Crystal	Symmetry	System	Theory	Calculated electronic band gap [eV]	experiment
ZrMoGa3	P6_222, no. 180	-	r2SCAN meta-GGA	0.00	-
Zr2Zn2Sn	P4/m, no. 83	-	r2SCAN meta-GGA	0.00	-
Na2AuHgSbTe	P-6m2, no. 187	-	r2SCAN+rVV10	0.00	-
AgGeSiTe4	C2, no. 5	-	r2SCAN+rVV10	0.00	-
CuVMoI6	P4_2/m, no. 84	-	r2SCAN+U+rVV10	1.68	-
(CH3Cl)2(Cl2)	P21/c	-	HSE06 hybrid DFT	4.53	-
K14(Se3)(PO4)4	P1	-	HSE06 hybrid DFT	2.01	-
Fe2Pd3Pt3	R-3m, no. 166	-	r2SCAN meta-GGA	0.00	-
FeScSb2O6	R3	-	r2SCAN+U+rVV10	2.18	-
hafnium oxide	Pa-3, no. 205	-	HSE06 hybrid DFT	5.54	HfO2 (monoclinic, P21/c): band gap 5.31 eV (powder, 300 K, diffuse reflectance)
rock-salt nickel oxide	-	-	HSE06 hybrid DFT	4.59	band gap 4.0 eV (NaCl type)
Cu(OH)Br	P21/c	-	HSE06+D3	2.47	-
KClO3	P-4m2	-	r2SCAN meta-GGA	5.01	KClO3 (P21/m): band gap 8.0 eV (reflection and photoemission yield spectra)
LiTi(HF2)F4	C2/c, no. 15	-	HSEsol	6.89	-
VSCl	F-43m	-	r2SCAN+rVV10	0.28	-
BiGaO3	P3_1, no. 144	-	HSE06 hybrid DFT	4.48	-
YZn3GaBi4	P1, no. 1	-	r2SCAN+rVV10	0.00	-
BaRh2Ge2As4	P2/m	no spin	r2SCAN meta-GGA	0.00	-
YGaTiO5	Pbam, no. 55	-	r2SCAN meta-GGA	3.84	-
Ca3MoO5	P2_1/c, no. 14	-	r2SCAN meta-GGA	0.53	-
Co11Ni2Ga3	R-3m, no. 166	-	r2SCAN meta-GGA	0.00	-
Ag3GaI6	C2, no. 5	-	r2SCAN meta-GGA	1.88	-
Be2IrO4	I-42d, no. 122	-	r2SCAN meta-GGA	1.05	-
SrCu2RhN3	Pm, no. 6	-	r2SCAN meta-GGA	0.00	-